First-principles data

[N12] ZnGaAlSe3Te (space group P1, #1): volume = 25.4 Å³ per atom
[GGA-PBEsol] rocksalt ZnTe (space group Fm-3m, #225): volume = 22.6 Å³ per atom [expt.: ZnTe (F-43m): volume 28.22 Å³/atom (diffraction)]